rev-vdW-DF2 gives intermetallic Ca<sub>5</sub>In<sub>4</sub>Al (P4/mmm, no. 123) (remark: doubtful: it includes the strain energy of another functional's geometry) a formation energy of -0.46 eV per atom.
PBEsol gives Ba2PbSi2O7 (I4/mmm) (at 10 GPa) an electron effective mass of 1.18 electron masses.
HISS predicts that the zirconium cobalt silicide ZrCoSi (Pnma, no. 62) (-3% biaxial strain parallel to (100)) has a density of states within about 0.4 eV of the Fermi level of 0.424 states/eV per atom, an energy relative to the unstrained cell of 33.51 meV/atom and a mean in-plane stress, positive in tension of -13.03 GPa.
r2SCAN gives the strontium iridium boride SrIr<sub>2</sub>B<sub>2</sub> (Fddd, no. 70) a formation energy of -0.73 eV per atom.
PBEsol gives the barium magnesium copper arsenide Ba<sub>3</sub>Mg<sub>2</sub>Cu<sub>2</sub>As<sub>4</sub> (P-3m1, no. 164) (uniaxial strain ε = +2% along [11-20]) an energy relative to the unstrained cell of 2.709 meV/atom and a uniaxial stress, positive in tension of 1.733 GPa.
HSE06 predicts that the cadmium hafnium titanium oxide Cd<sub>2</sub>HfTiO<sub>6</sub> (R3, no. 146) has a theoretical smallest direct gap of 4.761 eV.
LDA predicts that Mg3IrO6 (R-3) (+2% biaxial strain in the (0001) plane) has a density of states within about 0.4 eV of the Fermi level of 0.617 states/eV per atom.
HSE06 gives the magnesium zirconium nitride MgZrN<sub>2</sub> (P3m1, no. 156) a lowest optical phonon at the zone centre (negative if imaginary) of 155.9 cm⁻¹.
r2SCAN gives Mg<sub>2</sub>Cd<sub>2</sub>S<sub>2</sub>SeTe (Amm2, no. 38) a formation energy of -1.06 eV per atom.
MACE-MPA-0 (machine-learned potential) predicts that the cesium thallium tantalum chloride CsTlTaCl<sub>6</sub> (P3m1, no. 156) (-1.5% biaxial strain parallel to (0001)) (remark: doubtful: it relaxed to a cell whose proportions differ from the given one's by over 8%) has an energy relative to the unstrained cell of 1.722 meV/atom and a mean in-plane stress, positive in tension of -0.556 GPa.
PBEsol gives Cu<sub>2</sub>SiSe<sub>3</sub> (Cc, no. 9) a volume of 20.3 Å³ per atom.
r2SCAN+rVV10 predicts that the cadmium tin sulfide CdSn<sub>2</sub>S<sub>3</sub> (I4/mmm, no. 139) (ordered variant in I4mm) has a volume of 23.2 Å³ per atom.
PET-OMat-S (machine-learned potential) predicts that Sc2N3 (P-3m1) (on the lattice of U2N3) has a lowest optical phonon at the zone centre (negative if imaginary) of 106.3 cm⁻¹.
PBEsol gives alpha-cristobalite silica an electron effective mass of 0.54 electron masses. Measurements on SiO2 (amorphous) find an electron mass of 0.5 m_e (film, tunnelling effective mass, thermally grown thin oxide, Fowler-Nordheim tunnelling).
PBEsol predicts that GeSiO<sub>3</sub> (P2/c, no. 13) has a static dielectric constant of 10.0.
r2SCAN predicts that intermetallic Lu<sub>4</sub>CuIn<sub>3</sub> (P4/mmm, no. 123) (+1.6% biaxial strain parallel to (001)) has a mean in-plane stress, positive in tension of 1.042 GPa.
PBEsol+DMFT predicts that Nb<sub>3</sub>TeS<sub>5</sub> (P31m, no. 157) has a largest lasting moment of a d shell in the paramagnet of 0.153 μB, a largest instantaneous moment of a d shell of 1.693 μB and a mass enhancement of the quasiparticles of 1.113.
r2SCAN gives the iron silicide FeSi<sub>5</sub> (I4/mcm, no. 140) (-1% biaxial strain parallel to (001)) a lattice constant a of 5.757 Å, a lattice constant c of 9.206 Å, a density of 4.273 g/cm³, a mean distance to the nearest neighbour of 2.351 Å, a shortest distance from Si to its first shell of neighbours of 2.302 Å and a longest distance from Si to its first shell of neighbours of 2.689 Å.
r2SCAN gives LaYScGaC (Pmmm) (-0.8% biaxial strain in the (001) plane) a volume of 22.6 Å³ per atom.
vdW-DF predicts that yttrium oxyiodide (R-3m, no. 166) has a theoretical smallest direct gap of 2.800 eV.
r2SCAN gives Al<sub>3</sub>Ga<sub>3</sub>N<sub>5</sub>As (P3m1, no. 156) a density of states within about 0.4 eV of the Fermi level of 0.103 states/eV per atom.
PBEsol gives intermetallic MnCu<sub>2</sub>Sn (I4/mmm, no. 139) (remark: not the ground state) a magnetic moment of 0.00 μB per atom. Experimentally, MnCu2Sn (Fm-3m) has a saturation moment per atom of 1.02 μB (printed as average moment per Mn atom).
vdW-DF3-opt1 predicts that C<sub>7</sub>H<sub>4</sub>Br<sub>2</sub>O (P2<sub>1</sub>, no. 4) (at the lattice parameters of C<sub>7</sub>H<sub>4</sub>Cl<sub>2</sub>O) has a theoretical band gap of 1.94 eV.
LDA gives Zr5PtFe4 (P4/mmm) (spins ferromagnetic) a theoretical band gap of 0.00 eV.
r2SCAN+D3(BJ) gives germanium tetrafluoride (I-43m, no. 217) (remark: doubtful: two programs disagree under rev-vdW-DF2) a volume of 14.5 Å³ per atom. Measurements on it find a volume of 16.50 Å³/atom (diffraction).
HSE06+D3 gives C<sub>20</sub>H<sub>16</sub>Br<sub>2</sub> (P-1, no. 2) (-0.8% biaxial strain parallel to (001)) a lattice constant a of 4.423 Å, a lattice constant b of 7.418 Å, a lattice constant c of 12.54 Å, a density of 1.726 g/cm³, a mean distance to the nearest neighbour of 1.180 Å and a shortest distance from H to its first shell of neighbours of 1.082 Å.
HSE06+BSE gives SnAlF5 (Immm) a median energy of the optical transitions of 6.997 eV.
LDA predicts that Li5PO (P4/mmm) has a theoretical band gap of 0.38 eV.
r2SCAN+rVV10 predicts that Hf2CrNi (P4/mmm) (on the lattice of Hf2CrPt) has a density of states within about 0.2 eV of the Fermi level of 1.018 states/eV per atom, a mean Fermi velocity of 2.983 10⁵ m/s, a spin polarisation near the Fermi level of -28.67 % and a largest spin moment on one atom of 2.190 μB.
PBEsol predicts that the cesium silver cobalt chloride Cs<sub>2</sub>AgCoCl<sub>6</sub> (P-3m1, no. 164) has a lowest optical phonon at the zone centre (negative if imaginary) of 42.34 cm⁻¹.
LDA predicts that MoPt<sub>3</sub>Se<sub>5</sub>Te<sub>3</sub> (P3m1, no. 156) (remark: doubtful: it includes the strain energy of another functional's geometry) has a formation energy of -0.29 eV per atom.
HSE06 gives CuScSeTe (R3m, no. 160) (uniaxial strain ε = -1.5% along [11-20]) a theoretical smallest direct gap of 1.569 eV.